tetragonal CoPd₂Ni in P4/mmm, +1.5% biaxial strain in the (110) plane by DFT-PBE => strain perpendicular to the (110) plane -1.146 %
monoclinic In₄ISe₂S in Cm, at 4 GPa by rev-vdW-DF2 => density of electronic states g(E) within roughly 0.2 eV on either side of the Fermi level 0.389 states/eV per atom
tetragonal InGaN₂ in P4̄m2, +4.5% uniaxial strain along [001] by DFT-PBEsol (remark: without LO-TO splitting) => highest-frequency Γ mode without LO–TO splitting 612 cm⁻¹
tetragonal Hf₃TiCN₃ in P4mm by DFT-PBE => formation energy per atom -1.57 eV/atom
hexagonal Ni₂Cu₃Al₃ in P6̄m2 by DFT-PBE => calculated density 6.043 g/cm3, mean nearest-neighbor separation 2.400 Å, length of lattice vector a 4.054 Å, unit-cell edge length c 7.509 Å, ⟨d⟩ from the Ni site to its 11 NNs 2.544 Å
MoSeTe in P-3m1, +1.5% biaxial strain in the (0001) plane by rev-vdW-DF2 => volume per atom 23.5 Å³ per atom
Bi2Te3-type In₂Te₃ in R3̄m, on the lattice of Sb2Te3 by PBE+D3(BJ) => elastic stiffness c33 21.33 GPa, elastic stiffness c44 7.63 GPa, polycrystalline Poisson's ratio ν (Hill average) 0.281
rhombohedral HfZnO₃ in R32, +2.25% uniaxial strain along [0001] by WC => electron effective mass m* 0.36 m_0
triclinic HfZrCN in P1 by DFT-PBE => density of electronic states g(E) within roughly 0.4 eV on either side of the Fermi level 0.314 states/eV per atom, ΔE vs. Pmm2 order 2.925 meV/atom
Lu2Ge2O5 in P-3m1 by rVV10 => volume per atom 14.5 Å³ per atom
antifluorite Li2Te in Fm-3m by PET-OMAD-S (machine-learned potential) => volume per atom 22.3 Å³ per atom [measured: volume 22.93 Å³/atom (diffraction)]
trigonal Ge₄SiC₃ in P3m1 by GFN1-xTB (tight binding) => density of electronic states g(E) within roughly 0.2 eV on either side of the Fermi level 0.215 states/eV per atom